Calculated properties

Ag8Ge (No. 139) / PET-OMat-S (machine-learned potential) / elastic stiffness constant C44 31.19 GPa / isotropic Poisson ratio (VRH) 0.402 / aggregate compressional wave velocity VP 3.342 km/s / polycrystalline transverse sound velocity 1.353 km/s / Debye temperature from elastic constants 174.5 K
Sr5O4 (No. 87) / SevenNet-0 (machine-learned potential) / elastic stiffness constant C44 31.76 GPa / isotropic Poisson ratio (VRH) 0.260 / aggregate compressional wave velocity VP 4.636 km/s / polycrystalline transverse sound velocity 2.640 km/s / Debye temperature from elastic constants 319.9 K
Co3NiCu2 (No. 187) / PET-OMat-S (machine-learned potential) / elastic stiffness constant C44 57.33 GPa / isotropic Poisson ratio (VRH) 0.312 / aggregate compressional wave velocity VP 5.501 km/s / polycrystalline transverse sound velocity 2.875 km/s / Debye temperature from elastic constants 429.1 K
LaCoIrGe2 (I-4m2) / PET-OMat-S (machine-learned potential) / elastic stiffness constant C44 77.25 GPa / isotropic Poisson ratio (VRH) 0.263 / aggregate compressional wave velocity VP 4.534 km/s / polycrystalline transverse sound velocity 2.572 km/s / Debye temperature from elastic constants 323.4 K
C1b MnPtSn / r2SCAN / elastic stiffness constant C44 34.98 GPa / maximum site-projected spin moment 4.133 μB / isotropic Poisson ratio (VRH) 0.377 / aggregate compressional wave velocity VP 3.948 km/s / polycrystalline transverse sound velocity 1.756 km/s / Debye temperature from elastic constants 217.7 K [measured: ordered moment 3.52 μB (cubic half-Heusler, for Mn, 2 K, powder neutron diffraction)]
Zr4AlAs (No. 124) / PET-OMAD-S (machine-learned potential) / elastic stiffness constant C44 79.37 GPa / isotropic Poisson ratio (VRH) 0.242 / aggregate compressional wave velocity VP 5.323 km/s / polycrystalline transverse sound velocity 3.104 km/s / Debye temperature from elastic constants 379.1 K
ordered AlP0.5As0.5 (No. 123) / MACE-MPA-0 (machine-learned potential) / elastic stiffness constant C44 40.60 GPa / isotropic Poisson ratio (VRH) 0.291 / aggregate compressional wave velocity VP 6.452 km/s / polycrystalline transverse sound velocity 3.502 km/s / Debye temperature from elastic constants 450.4 K
MgYAu2 (No. 123) / PET-OMat-S (machine-learned potential) / elastic stiffness constant C44 28.46 GPa / isotropic Poisson ratio (VRH) 0.353 / aggregate compressional wave velocity VP 3.201 km/s / polycrystalline transverse sound velocity 1.526 km/s / Debye temperature from elastic constants 185.4 K
Al2MoO6 (No. 136) / PET-MAD-S 1.6 (machine-learned potential) / elastic stiffness constant C44 148.6 GPa / isotropic Poisson ratio (VRH) 0.245 / aggregate compressional wave velocity VP 9.327 km/s / polycrystalline transverse sound velocity 5.423 km/s / Debye temperature from elastic constants 842.9 K
Fe2MnGeN (No. 140) / MACE-MPA-0 (machine-learned potential) (remark: not the ground state) / elastic stiffness constant C44 33.57 GPa / isotropic Poisson ratio (VRH) 0.309 / aggregate compressional wave velocity VP 4.885 km/s / polycrystalline transverse sound velocity 2.570 km/s / Debye temperature from elastic constants 388.1 K
HfTi2C2 (No. 166) / SevenNet-l3i5 (machine-learned potential) / elastic stiffness constant C44 58.72 GPa / isotropic Poisson ratio (VRH) 0.271
Nb2RhAl3 (No. 194) / PET-MAD-S 1.6 (machine-learned potential) / elastic stiffness constant C44 107.0 GPa / isotropic Poisson ratio (VRH) 0.241 / aggregate compressional wave velocity VP 6.725 km/s / polycrystalline transverse sound velocity 3.929 km/s / Debye temperature from elastic constants 521.8 K
Au2Cu3 (No. 166) / PET-MAD-S 1.6 (machine-learned potential) / elastic stiffness constant C44 23.02 GPa / isotropic Poisson ratio (VRH) 0.368 / aggregate compressional wave velocity VP 3.534 km/s / polycrystalline transverse sound velocity 1.613 km/s / Debye temperature from elastic constants 220.3 K
ZnSe (No. 129) / r2SCAN+rVV10 / elastic stiffness constant C44 17.41 GPa / isotropic Poisson ratio (VRH) 0.220 [measured: ZnSe (F-43m): Poisson's ratio 0.29]
ZrNbAlC (No. 164) / MACE-MPA-0 (machine-learned potential) / elastic stiffness constant C44 90.98 GPa / isotropic Poisson ratio (VRH) 0.247 / aggregate compressional wave velocity VP 6.559 km/s / polycrystalline transverse sound velocity 3.802 km/s / Debye temperature from elastic constants 499.2 K
Ni4Cu (I4/mmm) / EAM (force field) / elastic stiffness constant C44 117.5 GPa / isotropic Poisson ratio (VRH) 0.289 / aggregate compressional wave velocity VP 5.556 km/s / polycrystalline transverse sound velocity 3.027 km/s / Debye temperature from elastic constants 451.0 K
BaZnAlSi2 (I-4m2) / MACE-MPA-0 (machine-learned potential) (remark: doubtful: it relaxed to a cell whose proportions differ from the given one's by over 8%) / elastic stiffness constant C44 40.43 GPa / isotropic Poisson ratio (VRH) 0.262 / aggregate compressional wave velocity VP 4.451 km/s / polycrystalline transverse sound velocity 2.530 km/s / Debye temperature from elastic constants 300.0 K
ordered Mg0.5Zn1.5CuO3 (No. 157) / SevenNet-0 (machine-learned potential) / elastic stiffness constant C44 24.71 GPa / highest Γ-point phonon frequency of the simulation cell 484.1 cm^-1 / isotropic Poisson ratio (VRH) 0.410 / aggregate compressional wave velocity VP 5.657 km/s / polycrystalline transverse sound velocity 2.211 km/s / Debye temperature from elastic constants 323.8 K
Cu4MnSe4 (No. 121) / PET-OMat-S (machine-learned potential) / elastic stiffness constant C44 25.16 GPa / isotropic Poisson ratio (VRH) 0.343 / aggregate compressional wave velocity VP 3.942 km/s / polycrystalline transverse sound velocity 1.928 km/s / Debye temperature from elastic constants 238.5 K
matlockite-type BaHCl / r2SCAN / elastic stiffness constant C44 19.89 GPa / isotropic Poisson ratio (VRH) 0.273 / aggregate compressional wave velocity VP 3.864 km/s / polycrystalline transverse sound velocity 2.159 km/s / Debye temperature from elastic constants 250.4 K
La3RhSe2 (I4/mmm) / PET-MAD-S 1.6 (machine-learned potential) / elastic stiffness constant C44 23.69 GPa / isotropic Poisson ratio (VRH) 0.299 / aggregate compressional wave velocity VP 3.911 km/s / polycrystalline transverse sound velocity 2.093 km/s / Debye temperature from elastic constants 229.9 K
CdI2-type SiS2 / r2SCAN+D3(BJ) / elastic stiffness constant C44 10.25 GPa / isotropic Poisson ratio (VRH) 0.212
Ti2CuAl3 (No. 194) / PET-OMat-S (machine-learned potential) / elastic stiffness constant C44 79.49 GPa / isotropic Poisson ratio (VRH) 0.202 / aggregate compressional wave velocity VP 7.347 km/s / polycrystalline transverse sound velocity 4.492 km/s / Debye temperature from elastic constants 594.1 K
TaAlN2 (No. 156) / PET-OMat-S (machine-learned potential) / elastic stiffness constant C44 101.3 GPa / isotropic Poisson ratio (VRH) 0.301 / aggregate compressional wave velocity VP 6.510 km/s / polycrystalline transverse sound velocity 3.471 km/s / Debye temperature from elastic constants 506.0 K